[PBEsol] TaIrCo4 [F-43m]: formation energy = -0.2 eV/atom
[r2SCAN] Ni3Sn [I4/mmm, #139]: resistivity from phonons at 300 K (in the basal plane) = 9.577 μΩ cm, resistivity from phonons at 300 K (along c) = 4.780 μΩ cm, electron-phonon coupling constant λ = 0.146, electrons' mean free path at 300 K = 13.68 nm [measured: Ni3Sn (P63/mmc): resistivity = 6.5 μΩ cm (single crystal, 300 K, resistivity with current along c)]
[HSE06] GeMn5 [P-3m1, #164]: elastic constant C13 = 15.95 GPa, elastic constant C33 = 135.9 GPa, elastic constant C44 = 23.94 GPa, largest spin moment on one atom = 4.209 μB, Poisson's ratio (Hill average) = 0.283, longitudinal speed of sound in a polycrystal = 4.130 km/s
[r2SCAN] InN2SiTi4 [P-6m2, #187]: resistivity from phonons at 300 K (in the basal plane) = 30.84 μΩ cm, resistivity from phonons at 300 K (along c) = 78.06 μΩ cm, electron-phonon coupling constant λ = 0.604, electrons' mean free path at 300 K = 4.096 nm
[LDA] Al4As3B2P3 [P3m1, #156] (remark: doubtful): electron effective mass = 0.34 m_e
[rev-vdW-DF2] Sc3SiTe2 [Immm, #71]: formation energy = -1.1 eV/atom
[r2SCAN+rVV10] CuHfNbRu [Pmmm, #47]: volume = 16 Å³/atom
[SOGGA11] SrBe2P2 [I4/mmm] (remark: doubtful): static dielectric constant = 21
[r2SCAN] PbTe2 [I4/mcm, #140], shear strain of +4.5% between the [110] and [001] directions (remark: without LO-TO splitting): highest zone-center phonon = 180 cm-1
[rVV10] AlGaS2Se [Cm, #8], (100)-plane biaxial strain: +0.5%: lowest optical phonon at the zone centre (negative if imaginary) = 87.85 cm⁻¹
[PBEsol] Fe3GaSi2 [P6/mmm], +1.6% biaxial strain in the (0001) plane: volume = 13 Å³/atom
[LDA] Ge2Hf3SiW3 [P-62m, #189]: density of states within about 0.2 eV of the Fermi level = 0.941 states/eV per atom